CuPt4Ba2Ge3 (space group P-4m2) by WC -> average DOS within approximately ±0.2 eV of the Fermi level 0.570 states/eV per atom
PdNiFe2 (space group P4/nmm) by PBEsol -> average DOS within approximately ±0.2 eV of the Fermi level 0.737 states/eV per atom, spin polarization near EF -55.63 %, maximum site-projected spin moment 2.776 μB, E_MAE (easy axis > 0) 0.043 meV/atom, MCA energy density (+ easy axis, − easy plane) 0.571 MJ/m³, orbital moment m_orb of the most strongly magnetic element 0.061 μB
hcp Cu (space group P6_3/mmc) by LDA -> average DOS within approximately ±0.2 eV of the Fermi level 0.315 states/eV per atom, ⟨vF⟩ 9.698 10⁵ m/s
BaCuSi (space group P63/mmc) by HSE12 -> average DOS within approximately ±0.2 eV of the Fermi level 0.405 states/eV per atom
RbSbH6 (space group Pmmm), at 2.5 GPa by r2SCAN+D3(BJ) -> average DOS within approximately ±0.2 eV of the Fermi level 0.092 states/eV per atom
HfNiGa (space group P-62m), +1.5% biaxial strain in the (0001) plane by MVS -> average DOS within approximately ±0.2 eV of the Fermi level 0.275 states/eV per atom
W3Au (space group Pm-3n), -0.8% uniaxial strain along [111] by PBEsol (remark: doubtful) -> average DOS within approximately ±0.2 eV of the Fermi level 0.620 states/eV per atom
PdCo3Ca2Ge2P2 (space group C2) by r²SCAN -> average DOS within approximately ±0.2 eV of the Fermi level 0.422 states/eV per atom, spin polarization near EF 16.71 %, maximum site-projected spin moment 1.044 μB
AlB2-type CrB2 (space group P6/mmm), -1% biaxial strain in the (0001) plane by r²SCAN -> average DOS within approximately ±0.2 eV of the Fermi level 0.364 states/eV per atom, ⟨vF⟩ 3.510 10⁵ m/s, spin polarization near EF 67.90 %, maximum site-projected spin moment 2.081 μB [observed: unstrained CrB2 (hexagonal C32 (AlB2-type), P6/mmm): ordered moment 0.5 μB (single crystal, for Cr, neutron scattering)]
TiN (space group P-6m2) by PBEsol -> average DOS within approximately ±0.2 eV of the Fermi level 0.683 states/eV per atom, ⟨vF⟩ 2.754 10⁵ m/s, spin polarization near EF 28.11 %, shear modulus (VRH average) 168.4 GPa, isotropic Young's modulus in the Voigt–Reuss–Hill (VRH) scheme 419.3 GPa, elastic stiffness coefficient c11 519.4 GPa [observed: TiN (Fm-3m): Young's modulus 340 GPa; TiN (cubic, Fm-3m): shear modulus 192 GPa]
Ir3ZrY2 (space group P4/mmm), +2% biaxial strain in the (001) plane by LDA (remark: doubtful) -> average DOS within approximately ±0.2 eV of the Fermi level 0.649 states/eV per atom
Cu4RhTa (space group F-43m) by r2SCAN-L -> average DOS within approximately ±0.2 eV of the Fermi level 0.312 states/eV per atom